DFT results

Task: estimate the a calculation of Ce³⁺'s light (PBEsol ΔSCF and a learned potential's force constants) result for matlockite-type SrIF.
Answer: Ce³⁺ emission bandwidth at room temperature (each of the two bands) 149 meV

Q: What does a calculation of Ce³⁺'s light (PBEsol ΔSCF and a learned potential's force constants) give for Sr3H10B2F2 (P-1) (site: Sr1)?
A: The Ce³⁺ emission bandwidth at room temperature (each of the two bands) is 392 meV.